Calculated properties

1. Hf2ScN [P63/mmc], -3% biaxial strain in the (10-10) plane: r²SCAN volume per atom 16.8 A^3/atom
2. MgSn [Pm-3m]: HSE06 (remark: doubtful) average band velocity magnitude at EF 15.73 10⁵ m/s
3. InPd₇ [I4/mmm, tetragonal]: MACE-MPA-0 (machine-learned potential) K0 140 GPa
4. CaMoO₃ [I4/mcm, tetragonal]: vdW-DF2 volume per atom 12.7 A^3/atom; vs experiment: CaMoO3 (Pnma): volume = 11.84 Å³/atom (diffraction)
5. Br₆MnRu [C2/m, monoclinic]: rev-vdW-DF2 magnetic moment 0.70 μ_B/atom
6. α-KrF2 [I4/mmm]: LDA (remark: without LO-TO splitting) maximum zone-center phonon frequency (no LO-TO splitting) 520 cm⁻¹
7. S₂Sn, isolated sheet: rev-vdW-DF2 lowest ω_opt(Γ) (< 0 if imaginary) 190.6 cm⁻¹
8. CaMgTi4O10 [Amm2], +0.5% uniaxial strain along [001]: HSE06 volume per atom 14.0 A^3/atom
9. YZrNO2 [I212121]: HSE06 calculated band-gap energy 3.45 eV
10. MoO3-II [P21/m], -1% biaxial strain in the (001) plane: HSE06 calculated band-gap energy 3.02 eV; vs experiment: unstrained MoO3 (orthorhombic layered, Pnma): band gap = 3.0 eV
11. SnGe [F-43m]: GFN1-xTB (tight binding) Debye temperature from elastic constants 221.8 K
12. CoPdNi [Imm2], +1.6% biaxial strain in the (001) plane: r²SCAN volume per atom 12.5 A^3/atom
13. Hf2Ga3 [Cmcm]: SevenNet-0 (machine-learned potential) volume per atom 18.2 A^3/atom; vs experiment: Hf2Ga3 (Fdd2): volume = 17.53 Å³/atom (diffraction)
14. Ca₄CdSn₂ [R3̄m, rhombohedral], keeping the Ca₄ZnSn₂ lattice: PBEsol electronic density of states near the Fermi level (within about 0.2 eV) 0.224 states/eV per atom
15. KLaO₆Ta₂ [Fm3̄m, cubic]: r²SCAN electronic density of states near the Fermi level (within about 0.2 eV) 0.289 states/eV per atom
16. CoPt₁₂Rh₃ [P4/mmm, tetragonal]: PBEsol magnetic moment 0.22 μ_B/atom
17. AuCdGe₂Sr [I4̄m2, tetragonal]: r²SCAN calculated band-gap energy 0.00 eV
18. Cd6SSe4Te [P3m1]: PBEsol formation enthalpy -0.43 eV/atom
19. MnPt [P4/mmm, tetragonal], +3% (100) biaxial strain: MS-PBEl max. atomic spin moment ms 3.890 μB; vs experiment: unstrained MnPt (P4/mmm): ordered moment = 4.3 μB (for Mn, atomically ordered)
20. UCdO4 [R-3m], +3% biaxial strain in the (0001) plane: DD-RSH-CAM calculated band-gap energy 4.55 eV
21. chalcopyrite ZnSiP2 [I-42d], -2.4% biaxial strain in the (110) plane: HSE06 out-of-plane strain normal to (110) 1.510 %
22. Ga2BiSbO8 [Immm]: PBEsol lowest ω_opt(Γ) (< 0 if imaginary) 65.04 cm⁻¹
23. φ-AgIn₂ [I4/mcm, tetragonal]: PBEsol electronic density of states near the Fermi level (within about 0.2 eV) 0.389 states/eV per atom
24. BeMg₅NiSe₈ [Immm, orthorhombic]: PBE0 calculated minimum direct band gap 1.604 eV
25. C₂₆H₁₀F₄S₄ [P2₁/c, monoclinic], external pressure of 2 GPa: r2SCAN+rVV10 calculated band-gap energy 2.01 eV
26. Br₅Cs₂NaNbO [I4mm, tetragonal]: PBEsol formation enthalpy -1.72 eV/atom
27. Se₄SnZr, isolated sheet: r2SCAN+rVV10 electronic density of states near the Fermi level (within about 0.2 eV) 0.131 states/eV per atom
28. Mo₂Sb₃ [R3̄c, rhombohedral]: PBEsol ρ 8.290 g/cm³, nearest-neighbor distance averaged over all atoms 2.660 Å, cell length a 6.241 Å, lattice parameter c 19.85 Å, average distance from the Mo site to its 7 nearest neighbors 2.758 Å
29. C2F3N [P21/c], at 1.5 GPa: AK13 calculated minimum direct band gap 7.586 eV
30. S₈Sn₂TiW [C2/m, monoclinic]: HSE06 calculated band-gap energy 0.00 eV
31. ordered TiNiSi₀.₅Ge₀.₅ [P2₁/m, monoclinic], external pressure of 8 GPa: HSE06 (remark: doubtful: the average over energy may be far from the value at the Fermi level itself, and can even change the other way) electronic density of states near the Fermi level (within about 0.4 eV) 0.208 states/eV per atom
32. ordered Cd₀.₂Hg₀.₆Mg₀.₂Te [R3m, rhombohedral]: HSE06 calculated band-gap energy 0.53 eV